At the DFT (r2SCAN) level, Ti8Ir (space group I4/mmm) (at 12 GPa) shows a unit-cell edge length a of 9.595 angstrom, a c-axis length of 2.978 angstrom, a ρ of 6.966 g/cm3 and an average nearest-neighbour interatomic distance of 2.668 angstrom.
According to DFT (r2SCAN), V10Ru (space group C2/m) (+1% biaxial strain in the (001) plane) has a unit-cell edge length a of 12.34 angstrom, a unit-cell parameter b of 4.281 angstrom, a c-axis length of 6.382 angstrom, a ρ of 6.947 g/cm3, an average nearest-neighbour interatomic distance of 2.507 angstrom and a minimum distance from V to its nearest neighbors of 2.458 angstrom.
According to DFT (r2SCAN), FeMn₅ (space group Cm) ((100) biaxial strain, ε = -1.6%) has a unit-cell edge length a of 9.071 angstrom, a unit-cell parameter b of 2.410 angstrom, a c-axis length of 5.719 angstrom, a ρ of 9.043 g/cm3, an average nearest-neighbour interatomic distance of 2.378 angstrom and a minimum distance from Mn to its nearest neighbors of 2.365 angstrom.
According to r2SCAN+D3(BJ), NbS₂ (space group R3̄m) ((0001) biaxial strain, ε = +2.4%) has a unit-cell edge length a of 3.451 angstrom, a c-axis length of 17.95 angstrom, a ρ of 4.225 g/cm3, an average nearest-neighbour interatomic distance of 2.488 angstrom, a minimum distance from S to its nearest neighbors of 2.488 angstrom and a maximum distance from S to its first-shell neighbors of 2.488 angstrom. Experimentally, unstrained NbS2 (rhombohedral, R3m) has a density of 4.4 g/cm³ (298 K).
According to hybrid DFT (HSE06), AlBaF₆Na (space group P312) (P = 1.5 GPa) has a unit-cell edge length a of 5.476 angstrom, a c-axis length of 5.244 angstrom, a ρ of 3.674 g/cm3, an average nearest-neighbour interatomic distance of 1.948 angstrom and a mean distance d_avg of the 6 nearest atoms from the Na site of 2.240 angstrom.
According to DFT (PBEsol), KCNS (space group Pbcm) has a unit-cell edge length a of 6.661 angstrom, a unit-cell parameter b of 6.570 angstrom, a c-axis length of 7.495 angstrom, a ρ of 1.968 g/cm3, an average nearest-neighbour interatomic distance of 1.734 angstrom and a minimum distance from N to its nearest neighbors of 1.193 angstrom. In the lab, it shows a = 6.66, b = 6.635, c = 7.58 Å (diffraction, on the paper's own axes) and a density of 1.886 g/cm³ (orthorhombic, 287 K).
At the r2SCAN+D3(BJ) level, CH₃N₃O₂Se (space group P1̄) shows a unit-cell edge length a of 5.725 angstrom, a unit-cell parameter b of 6.036 angstrom, a c-axis length of 7.542 angstrom, a ρ of 2.400 g/cm3, an average nearest-neighbour interatomic distance of 1.267 angstrom and a minimum distance from N to its nearest neighbors of 1.129 angstrom.
At the r2SCAN+D3(BJ) level, C₈H₁₈N₂O₄ (space group C2/m) (P = 3 GPa) shows a unit-cell edge length a of 13.22 angstrom, a unit-cell parameter b of 6.253 angstrom, a c-axis length of 5.546 angstrom, a ρ of 1.530 g/cm3, an average nearest-neighbour interatomic distance of 1.115 angstrom and a minimum distance from H to its nearest neighbors of 1.056 angstrom. In the lab, C8H18N2O4 (C2/m) shows a = 13.17, b = 7.182, c = 5.798 Å (single crystal, 298 K, single-crystal X-ray diffraction, on the paper's own axes).